DFT results

AgYLaMg in P4mm, (110) surface plane, t_film = 5.3 Å
functional: HSE06
theoretical energy band gap: 0.00 eV

Mg2CuAl in P63/mmc
functional: HSE06
theoretical energy band gap: 0.00 eV

Ga3In3S2Te4 in Cm, sheet, 3-layer
functional: revTPSS
theoretical energy band gap: 1.16 eV

SrNi2Ga2 in Fddd, (010) surface, 7.8 Å film
functional: optPBE-vdW
theoretical energy band gap: 0.00 eV

Mo2W4Nb in Fmm2, (100) surface plane, t_film = 7.9 Å
functional: HSE06
theoretical energy band gap: 0.00 eV

TiZrCu6Li2Te8 in F-43m
functional: PBEsol0
theoretical energy band gap: 2.56 eV

Cu4Zr6ScY in I4mm
functional: PBEsol
theoretical energy band gap: 0.00 eV

Cu2LaSrSb2 in P-3m1, (11-20) surface plane, t_film = 4.4 Å
functional: HSE06
theoretical energy band gap: 0.00 eV

C54 Al2Ru, (001) surface plane, t_film = 6.6 Å
functional: HSE06
theoretical energy band gap: 0.00 eV
measured: bulk Al2Ru (Fddd): band gap 0.3 eV (polycrystal, 95% dense, Arrhenius fit of resistivity above 500 K)

SrSeV2O8 in C2/m
functional: PBEsol
theoretical energy band gap: 1.79 eV

CrCoO4 in Cmcm, (110) surface plane, t_film = 4.5 Å
functional: r²SCAN
theoretical energy band gap: 1.09 eV

Sc2SiSe in Cmcm
functional: mBEEF
theoretical energy band gap: 0.00 eV

Na2H4InO4Cl in P4/nmm
functional: evGW0@r²SCAN
theoretical energy band gap: 6.78 eV

AuAgP2O4 in Pm
functional: HSE06+D3(BJ)
theoretical energy band gap: 0.90 eV

Hf3Zn2In, (101) film, about 12 Å thick ({301} on the underlying tetragonal axes), with Ag for the outermost Zn
functional: HSEsol
theoretical energy band gap: 0.00 eV

Ni4NbP2 in P42/mnm, (001) surface plane, t_film = 7.0 Å
functional: HSE06
theoretical energy band gap: 0.00 eV